Task: estimate the r2SCAN+U+rVV10 result for Ni$_2$ZrRuCl$_{12}$ (P2/c, no. 13) (remark: the magnetic order is undecided).
Answer: total magnetic moment per atom 0.12 μB/atom

Experimentally, Fe3GeTe2 (P63/mmc) has a saturation moment per atom of 0.7391 μB (2 K, vibrating-sample magnetometry).
Q: What does r2SCAN+rVV10 give for Fe3GeTe2 (P63/mmc)?
A: The total magnetic moment per atom is 1.16 μB/atom.

Q: What does r²SCAN give for Ga$_2$TiO$_2$ (P-1, no. 2)?
A: The total magnetic moment per atom is 0.00 μB/atom.

Task: estimate the r²SCAN result for ScInN$_2$ (Pm, no. 6).
Answer: total magnetic moment per atom 0.00 μB/atom

Task: estimate the r²SCAN result for Cu$_2$Au$_6$Al (P4$_2$/mnm, no. 136).
Answer: total magnetic moment per atom 0.00 μB/atom

Q: What does r2SCAN+rVV10 give for PtSnO (P4$_2$/mmc, no. 131)?
A: The total magnetic moment per atom is 0.00 μB/atom.

Q: What does r²SCAN give for Mo3MnC (P4/nmm)?
A: The total magnetic moment per atom is 0.00 μB/atom.

Task: estimate the r2SCAN+rVV10 result for Tl$_4$ScOsO$_4$F$_4$ (Cmmm, no. 65).
Answer: total magnetic moment per atom 0.00 μB/atom

Q: What does r²SCAN give for CoMnGaCrN4 (Pc)?
A: The total magnetic moment per atom is 0.38 μB/atom.

Q: What does r²SCAN give for Ni$_{12}$Ga$_7$GeAs$_4$ (P1, no. 1)?
A: The total magnetic moment per atom is 0.00 μB/atom.

Task: estimate the r²SCAN result for Hf$_2$Ag$_3$B$_3$ (C2/c, no. 15).
Answer: total magnetic moment per atom 0.00 μB/atom

Task: estimate the r²SCAN result for Sr$_2$LaTi$_3$H$_3$O$_6$ (P6$_3$/mmc, no. 194).
Answer: total magnetic moment per atom 0.00 μB/atom

Q: What does r²SCAN give for SrHfSnS5 (Pbam)?
A: The total magnetic moment per atom is 0.00 μB/atom.

Q: What does HSE give for SrLa$_2$Re$_4$O$_{12}$ (Pmm2, no. 25)?
A: The total magnetic moment per atom is 0.63 μB/atom.

Q: What does r²SCAN give for CoFeGe2 (R3m) (remark: the magnetic order is undecided)?
A: The total magnetic moment per atom is 1.03 μB/atom.

Q: What does r²SCAN give for Mn$_2$WGa (Fm-3m, no. 225)?
A: The total magnetic moment per atom is 1.32 μB/atom.

Q: What does r²SCAN give for Ir$_6$Ge (I4/mmm, no. 139)?
A: The total magnetic moment per atom is 0.00 μB/atom.

Task: estimate the r²SCAN result for LaBiO4 (C2/c).
Answer: total magnetic moment per atom 0.00 μB/atom

Task: estimate the r²SCAN result for V$_4$CrB$_4$ (I4/mmm, no. 139).
Answer: total magnetic moment per atom 0.00 μB/atom

Task: estimate the r2SCAN+rVV10 result for SrTiNb$_2$N$_5$ (P2$_1$/m, no. 11).
Answer: total magnetic moment per atom 0.00 μB/atom

Task: estimate the r2SCAN+rVV10 result for CoIr$_2$S$_5$ (P6$_3$/mmc, no. 194) (remark: the magnetic order is undecided).
Answer: total magnetic moment per atom 0.15 μB/atom

Task: estimate the r²SCAN result for BaFe2GeSe6 (P4/mbm).
Answer: total magnetic moment per atom 0.00 μB/atom

Task: estimate the r2SCAN+rVV10 result for HgReO$_3$ (P-1, no. 2).
Answer: total magnetic moment per atom 0.00 μB/atom

Q: What does r2SCAN+rVV10 give for Bi$_2$SiS$_5$ (I4/mmm, no. 139)?
A: The total magnetic moment per atom is 0.00 μB/atom.